Computed values

With GGA-PBE, we obtain for CaMg2Sb2 (space group P-3m1) (+2.4% uniaxial strain along [1-100], other dimensions held) (remark: without LO-TO splitting) a highest optical phonon frequency at Γ of 236 cm^-1.
With GGA-PBEsol, we obtain for Hf2 O8 Si1 W1 (space group I-4m2, tetragonal) (remark: without LO-TO splitting) a highest optical phonon frequency at Γ of 940 cm^-1.
With r2SCAN+D3(BJ)-ATM, we obtain for 2H-TaS$_2$ (space group P6$_3$/mmc, hexagonal) (at p = 6 GPa) (remark: without LO-TO splitting) a highest optical phonon frequency at Γ of 428 cm^-1. Experimentally, TaS2 (2H, P63/mmc) at ambient pressure has a highest zone-centre phonon of 404 cm⁻¹ (single crystal, 300 K, Raman spectroscopy).
Calculations on 2H-SnS2 (space group P-3m1) with PBE+D3(BJ) (remark: without LO-TO splitting) yield a highest optical phonon frequency at Γ of 335 cm^-1. Experimentally, it has a highest zone-centre phonon of 339 cm⁻¹ (single crystal, room-temperature far-infrared reflectivity).
With MACE-MPA-0 (machine-learned potential), we obtain for Co1 In2 Ni1 (space group P4/mmm, tetragonal) (remark: without LO-TO splitting) a highest optical phonon frequency at Γ of 169 cm^-1.
Calculations on ordered InSe$_{0.5}$S$_{0.5}$ (space group R3m, rhombohedral) ([0001] axis strained uniaxially by -0.75%) with DFT-LDA (remark: without LO-TO splitting) yield a highest optical phonon frequency at Γ of 270 cm^-1.
With WC, we obtain for a 2D slab of ordered GeS$_{0.5}$Se$_{0.5}$ (ε$_{biax}$ = +2% in plane) (remark: without LO-TO splitting) a highest optical phonon frequency at Γ of 313 cm^-1.
Calculations on wurtzite SiGe (space group P63mc) (+3.6% biaxial strain in the (0001) plane) with GGA-PBEsol (remark: without LO-TO splitting) yield a highest optical phonon frequency at Γ of 383 cm^-1. In the lab, Si0.5Ge0.5 (diamond-type random alloy, Fd-3m) shows a highest zone-centre phonon of 490 cm⁻¹ (film, 300 K, Raman scattering).
Calculations on AgAuCu2Sn4 (space group P3m1) with SevenNet-l3i5 (machine-learned potential) (remark: without LO-TO splitting) yield a highest optical phonon frequency at Γ of 184 cm^-1.
Calculations on Mo1 N2 V1 (space group P-3m1, trigonal) (biaxially strained by +3% in the (0001) plane, cell otherwise fixed) with CHGNet 0.3.0 (machine-learned potential) (remark: without LO-TO splitting) yield a highest optical phonon frequency at Γ of 382 cm^-1.
Calculations on NbTa2 (space group P-3m1) with GGA-PBEsol (remark: without LO-TO splitting) yield a highest optical phonon frequency at Γ of 171 cm^-1.
With DFT-LDA, we obtain for CdZnO2 (space group P3m1) (on the lattice of MgZnO2) (remark: without LO-TO splitting) a highest optical phonon frequency at Γ of 672 cm^-1.
Calculations on C1 O4 Si1 (space group F-43m, cubic) with MACE-MPA-0 (machine-learned potential) (remark: without LO-TO splitting) yield a highest optical phonon frequency at Γ of 1299 cm^-1.
Calculations on Hg1 Se1 (space group P3$_2$21, trigonal) with GGA-PBE (remark: without LO-TO splitting) yield a highest optical phonon frequency at Γ of 220 cm^-1. When Hg1 Se1 (F-43m) is measured, the highest zone-centre phonon is 133 cm⁻¹ (90 K, Raman scattering).
With GGA-PBE, we obtain for ordered CsPbCl$_{1.5}$I$_{1.5}$ (space group P-4m2, tetragonal) (remark: without LO-TO splitting) a highest optical phonon frequency at Γ of 193 cm^-1.
Calculations on Nb1 Se1 Te1 (space group P6$_3$mc, hexagonal) with PBE+D3(BJ) (remark: without LO-TO splitting) yield a highest optical phonon frequency at Γ of 282 cm^-1.
With MACE-MPA-0 (machine-learned potential), we obtain for PdNi3Si8 (space group Cmmm) (remark: without LO-TO splitting) a highest optical phonon frequency at Γ of 317 cm^-1.
With GGA-PBEsol, we obtain for ordered InSb$_{0.25}$As$_{0.75}$ (space group P-43m, cubic) (biaxially strained by +3% in the (001) plane, cell otherwise fixed) (remark: without LO-TO splitting) a highest optical phonon frequency at Γ of 188 cm^-1.
Calculations on Cd1 Pb5 S6 (space group C2/m, monoclinic) with SevenNet-0 (machine-learned potential) (remark: without LO-TO splitting) yield a highest optical phonon frequency at Γ of 245 cm^-1.
With optB88-vdW, we obtain for cubic ReO$_3$ (remark: without LO-TO splitting) a highest optical phonon frequency at Γ of 709 cm^-1.
Calculations on Li3Ag (space group Fm-3m) (+2.4% biaxial strain in the (001) plane) with r²SCAN (remark: without LO-TO splitting) yield a highest optical phonon frequency at Γ of 363 cm^-1.
Calculations on wurtzite CuCl ([1-100] axis strained uniaxially by -0.8%) with PET-OMAD-S+D3(BJ) (machine-learned potential) (remark: without LO-TO splitting) yield a highest optical phonon frequency at Γ of 294 cm^-1. Experiment gives unstrained CuCl (F-43m) a highest zone-centre phonon of 166 cm⁻¹ (4.2 K, inelastic neutron scattering).
Calculations on Al2 C1 N1 Zr4 (space group P-3m1, trigonal) with PET-OMat-S (machine-learned potential) (remark: without LO-TO splitting) yield a highest optical phonon frequency at Γ of 575 cm^-1.
With GFN1-xTB (tight binding), we obtain for ordered In$_{0.5}$Ga$_{0.5}$P (space group P3m1, trigonal) (-1.5% (0001) biaxial strain) (remark: without LO-TO splitting) a highest optical phonon frequency at Γ of 377 cm^-1. In experiments on unstrained In0.5Ga0.5P (alloy, F-43m), the highest zone-centre phonon is 372 cm⁻¹ (infrared transmission).